First-principles data

r2SCAN run on tetragonal As4Cu2GeSi in I-42m finished: atomic volume = 20.6 Å3/atom
r2SCAN run on orthorhombic As4PdSr3 in Immm, -1.2% (001) biaxial strain finished: atomic volume = 26.9 Å3/atom
PET-MAD-S 1.6 (machine-learned potential) run on tetragonal GeTiV in P4/nmm finished: atomic volume = 15.1 Å3/atom
BLYP run on Sr2Ag8ZnHg in P-6m2 finished: atomic volume = 24.2 Å3/atom
WC run on L21 Au2HfIn finished: atomic volume = 18.9 Å3/atom; vs measured: volume 17.28 Å³/atom (diffraction)
SevenNet-0 (machine-learned potential) run on wurtz-stannite CdCu2S4Si, [010] axis strained uniaxially by -1.5% finished: atomic volume = 19.5 Å3/atom; vs measured: unstrained CdCu2S4Si (Pmn21): volume 19.24 Å³/atom (diffraction)
PET-OMat-S (machine-learned potential) run on Ti2Ge5C7 in R3m, -1.2% biaxial strain in the (0001) plane finished: atomic volume = 12.3 Å3/atom
SG4 run on rhombohedral Cd2S3TeZn2 in R3m, -2% (0001) biaxial strain finished: atomic volume = 23.3 Å3/atom
HISS run on trigonal InNi2PdSb in P3m1 finished: atomic volume = 16.1 Å3/atom
SCAN+rVV10 run on orthorhombic O2Si in C2221 finished: atomic volume = 14.4 Å3/atom; vs measured: volume 15.08 Å³/atom (diffraction)
PBEsol run on orthorhombic CaRh4Sn4Sr in Cmmm finished: atomic volume = 21.7 Å3/atom
optB88-vdW run on CdSnBr6 in R-3 finished: atomic volume = 29.8 Å3/atom
BEEF-vdW run on tetragonal Nb2Pd in I4/mcm finished: atomic volume = 17.8 Å3/atom
SG4 run on hexagonal CaO3Pd in P6322 finished: atomic volume = 13.4 Å3/atom
vdW-DF3-opt2 run on tetragonal AuBaGe3 in I4mm finished: atomic volume = 22.7 Å3/atom
PBEsol run on hcp Ag finished: atomic volume = 16.7 Å3/atom; vs measured: volume 17.81 Å³/atom (diffraction)
HSE06 run on AuIrSe2 in R-3m finished: atomic volume = 22.2 Å3/atom
PBEsol run on monoclinic B4LuY3 in Cm, +0.8% (001) biaxial strain finished: atomic volume = 17.5 Å3/atom
r2SCAN-L run on monoclinic Ga2N5Sc3 in C2/m finished: atomic volume = 10.7 Å3/atom
PET-MAD-S 1.6 (machine-learned potential) run on tetragonal AlBiO3 in P4mm, under 20 GPa finished: atomic volume = 9.9 Å3/atom
r2SCAN run on hexagonal AlC2InTi4 in P-6m2 finished: atomic volume = 14.4 Å3/atom
PET-OMat-S (machine-learned potential) run on triclinic Al2CdSeTe3 in P1, [010] axis strained uniaxially by -1.5% finished: atomic volume = 31.9 Å3/atom
PET-OMat-S (machine-learned potential) run on monoclinic Cl5CrK2O in Cm finished: atomic volume = 27.9 Å3/atom
r2SCAN+D3(BJ) run on trigonal S5SeSn2Zr in P3m1 finished: atomic volume = 23.4 Å3/atom
LDA run on tetragonal CuLiSc2Se4 in I-42m finished: atomic volume = 23.6 Å3/atom
PBEsol run on rhombohedral Be2Cd2S3Se in R3m finished: atomic volume = 19.9 Å3/atom
PET-OMAD-S (machine-learned potential) run on YZn2Ge in P4/mmm, +1.6% biaxial strain in the (001) plane finished: atomic volume = 18.5 Å3/atom
HSE06 run on cinnabar-type CdTe, [1-100] axis strained uniaxially by +1% finished: atomic volume = 31.5 Å3/atom; vs measured: unstrained CdTe (F-43m): volume 34.01 Å³/atom (diffraction)
r2SCAN run on rhombohedral Ge3O6Sn in R-3 (remark: doubtful) finished: atomic volume = 12.3 Å3/atom
GFN1-xTB (tight binding) run on cubic Be4OSe3 in P-43m, [110] axis strained uniaxially by +1% finished: atomic volume = 14.8 Å3/atom
PBEsol run on monoclinic Ge3SiSn in C2/m finished: atomic volume = 24.3 Å3/atom
MS2 run on K2HfTaO6 in Fm-3m finished: atomic volume = 13.4 Å3/atom